When FeNi2 (space group I4/mmm) (+2.4% biaxial strain in the (001) plane) is calculated with SevenNet-0 (machine-learned potential), the volume is 11 Å³ per atom.
When ScInGa₂O₆ (space group #164) is calculated with r²SCAN, the volume is 11 Å³ per atom.
We ran GGA-PBEsol on Ga2LuAlO6 (space group R3) and found that its volume is 10 Å³ per atom.
In the lab, unstrained Ba2BiSbO6 (Fm-3m) shows a volume of 15.79 Å³/atom (diffraction). We ran r²SCAN on Ba2BiSbO6 (space group Fm-3m) (-1.2% biaxial strain in the (001) plane) and found that its volume is 16 Å³ per atom.
When SnO2 (P42/mnm) is measured, the volume is 11.92 Å³/atom (diffraction). When rutile SnO2 (space group P42/mnm) is calculated with CHGNet 0.3.0 (machine-learned potential), the volume is 13 Å³ per atom.
When MgZnO2 (space group P3m1) (P3m1 order with 33% unlike pairs) is calculated with rigid-ion Morse (force field), the volume is 12 Å³ per atom.
Experiment gives unstrained SiC (P3m1) a volume of 10.34 Å³/atom (diffraction). When 21R-SiC (space group R3m) (-0.8% biaxial strain in the (10-10) plane) is calculated with MEAM (force field), the volume is 10 Å³ per atom.
We ran GGA-PBEsol on Fe₄Co₃Pt (space group #123) (+2% biaxial strain parallel to (100)) and found that its volume is 12 Å³ per atom.
When VTi3Si2Ge2 (space group Pm) (+1.2% biaxial strain in the (010) plane) is calculated with GGA-PBEsol, the volume is 15 Å³ per atom.
Experiment gives MnCO3 (R-3c) a volume of 10.29 Å³/atom (295 K, diffraction). We ran GGA-PBEsol on rhodochrosite (MnCO₃) and found that its volume is 10 Å³ per atom.
We ran GGA-PBE on Sb2PAs (space group R3m) and found that its volume is 29 Å³ per atom.
Measurements on PtAl2 (Fm-3m) find a volume of 17.20 Å³/atom (diffraction). We ran PET-OMat-S (machine-learned potential) on CaF2-type PtAl₂ and found that its volume is 18 Å³ per atom.
When InGa2P3 (space group Imm2) (-2% biaxial strain in the (001) plane) is calculated with GFN1-xTB (tight binding), the volume is 23 Å³ per atom.
We ran r²SCAN on NiCu₂Al (space group #216) and found that its volume is 12 Å³ per atom.
We ran PET-OMat-S (machine-learned potential) on NbWCo₄ (space group #187) and found that its volume is 12 Å³ per atom.
Experimentally, GaP (F-43m) has a volume of 20.24 Å³/atom (diffraction). When zinc-blende GaP (space group F-43m) is calculated with GFN1-xTB (tight binding), the volume is 23 Å³ per atom.